Calculated properties

Formula, Symmetry, Case, Method, Remark, Result, experimental value
Nb2CoAl, F-43m, -, MACE-MPA-0 (machine-learned potential), -, v_L (polycrystal) 4.875 km/s; v_t (polycrystal) 1.272 km/s; Debye temperature from elastic constants 173.7 K, -
K2WF4Cl2, P4/mmm, -, LDA, doubtful: it includes the strain energy of another functional's geometry, formation energy from the elements -1.92 eV per atom, -
MgZn₃O₄, Cm, +2.4% biaxial strain in the (100) plane, MACE-MPA-0 (machine-learned potential), -, volume 12.6 Å³ per atom, -
In₄GaAlN₆, P3m1, -, r2SCAN, -, Debye temperature from elastic constants 447.4 K, -
Ba₃In₂O₃Se₃, Imm2, on the lattice of Ba3In2O3S3, PBEsol, -, computed band-gap energy 0.60 eV, -
YVO₃, Imma, -, PBEsol, -, volume 11.1 Å³ per atom, YVO3 (Pnma): volume 11.14 Å³/atom (diffraction)
GaAl₆PAs₆, Imm2, -, PBE, -, a-axis length 4.035 Å; length of lattice vector b 4.035 Å; cell length c 39.84 Å; theoretical density 3.646 g/cc; ⟨d_NN⟩ 2.464 Å; minimum first-shell distance around Al 2.416 Å, -
chalcopyrite CuBS₂, -, +2.4% biaxial strain in the (001) plane, HSE06, -, computed band-gap energy 2.57 eV, "unstrained CuBS2 (I-42d): band gap 3.61 eV (powder, UV-Vis diffuse reflectance)"